{"compound": "MgTlO6I", "space_group": "P312", "system": "at 16 GPa", "method": "r2SCAN+rVV10", "theoretical smallest valence-to-conduction band gap at the same k-point [eV]": 1.958}
{"compound": "BaRuCdH6", "space_group": "Cm", "method": "DD-PBE0", "theoretical smallest valence-to-conduction band gap at the same k-point [eV]": 2.710}
{"compound": "Ge4SSe2Te", "space_group": "C2/m", "method": "hybrid DFT (HSE06)", "theoretical smallest valence-to-conduction band gap at the same k-point [eV]": 0.383}
{"compound": "H2Cd2O3", "space_group": "P-3m1", "method": "vdW-DF-cx", "theoretical smallest valence-to-conduction band gap at the same k-point [eV]": 0.678}
{"compound": "MgHg2S3", "space_group": "Cc", "method": "PBE0", "theoretical smallest valence-to-conduction band gap at the same k-point [eV]": 2.244}
{"compound": "Ga2NP", "space_group": "P-4m2", "method": "PBEsol+D4", "theoretical smallest valence-to-conduction band gap at the same k-point [eV]": 0.597}
{"compound": "B4P2AsSb", "space_group": "P-4m2", "method": "sX-LDA", "theoretical smallest valence-to-conduction band gap at the same k-point [eV]": 1.186}
{"compound": "BaCuSi2P3", "space_group": "P21/m", "method": "TASK", "theoretical smallest valence-to-conduction band gap at the same k-point [eV]": 1.685}
{"compound": "theta-alumina", "system": "+2% biaxial strain in the (001) plane", "lab value": "unstrained Al2O3 (R-3c): band gap 9.0 eV", "method": "hybrid DFT (HSE06)", "theoretical smallest valence-to-conduction band gap at the same k-point [eV]": 6.477}
{"compound": "tungsten trioxide", "space_group": "Pbcm", "system": "+0.75% uniaxial strain along [100]", "lab value": "unstrained WO3 (P21/c): smallest direct gap 3.5 eV (direct optical gap, photoelectrochemical)", "method": "HISS+SOC", "theoretical smallest valence-to-conduction band gap at the same k-point [eV]": 3.187}
{"compound": "calcium magnesium oxide", "space_group": "P4/nmm", "method": "hybrid DFT (HSE06)", "theoretical smallest valence-to-conduction band gap at the same k-point [eV]": 4.602}
{"compound": "LiCaCoH6", "space_group": "F-43m", "system": "+2% biaxial strain in the (110) plane, other dimensions held", "method": "DFT (LDA)", "theoretical smallest valence-to-conduction band gap at the same k-point [eV]": 1.829}
{"compound": "Zn2GeSiAs4", "space_group": "I-4", "method": "r2SCAN+D3(BJ)", "theoretical smallest valence-to-conduction band gap at the same k-point [eV]": 1.190}
{"compound": "Mg6SSe2Te3", "space_group": "Pm", "method": "hybrid DFT (HSE06)", "theoretical smallest valence-to-conduction band gap at the same k-point [eV]": 2.825}
{"compound": "Ge11Si5", "space_group": "P3m1", "method": "HISS", "theoretical smallest valence-to-conduction band gap at the same k-point [eV]": 1.229}
{"compound": "Te2Se", "space_group": "R3m", "system": "+1.2% biaxial strain in the (0001) plane", "method": "evGW@r2SCAN", "theoretical smallest valence-to-conduction band gap at the same k-point [eV]": 0.883}